When the (010) surface of β-Ga₂Se₃ is calculated with r2SCAN, the surface formation energy is 0.38 J/m².
When Fe4 Ir1 (space group #166) is calculated with r2SCAN, the magnetic moment per atom is 2.43 μB/atom.
When Mn1 O4 V1 (space group #74) is calculated with r2SCAN+DMFT at 600 K, the magnetic-ion character at the poorer band edge in DMFT, set to 0 if gapless or if a wide band determines the gap is 7 %.
When MgZrO3 (space group R3c) is calculated with HSE06, the Young's modulus calculated with HSE06 is 232 GPa, the elastic shear modulus is 92 GPa, the B is 165 GPa, the lowest shear modulus over all planes and directions is 85.5 GPa and the minimum thermal conductivity κ_min is 1.816 W/(m·K).
We ran r2SCAN on Nb4BeC2 (space group Cmcm) and found that its volume per atom is 13.1 Å³/atom.
When Fe13 Pt3 (space group #38) is calculated with r2SCAN+DMFT at 600 K with a fixed double counting, paramagnetic, the band gap of the paramagnetic state from DMFT is 0.0 eV, the largest instantaneous local magnetic moment along one axis from DMFT is 2.60 μB and the largest dynamically screened local magnetic moment along a single axis in the paramagnetic phase (DMFT) is 2.26 μB.
When Cu2 O14 Sr9 Zn4 (C2/m) is measured, the volume is 15.44 Å³/atom (diffraction). We ran HSE06 on Cu2 O14 Sr9 Zn4 (space group #12) and found that its volume per atom is 15.4 Å³/atom.
We ran HSE06 on Ba3 Cl10 Sr2 (space group #166) and found that its magnetic moment per atom is 0.00 μB/atom.